First-principles data

DFT-PBEsol gives Cu3Li2 in P-1 a net moment of 0.00 μB per atom.

When Ti5Te4 (I4/m) is measured, the volume is 21.65 Å³/atom (diffraction). DFT-r2SCAN predicts that Ti5Te4 in I4/m (without spin polarization) has a volume of 21.7 Å³ per atom.

r²SCAN+rVV10 predicts that copper tantalum selenide in I-42m has an energy of formation of -0.41 eV per atom.

r²SCAN+rVV10 predicts that pseudowollastonite-type strontium germanate has a shear modulus of 39 GPa and a Young's modulus of 99 GPa.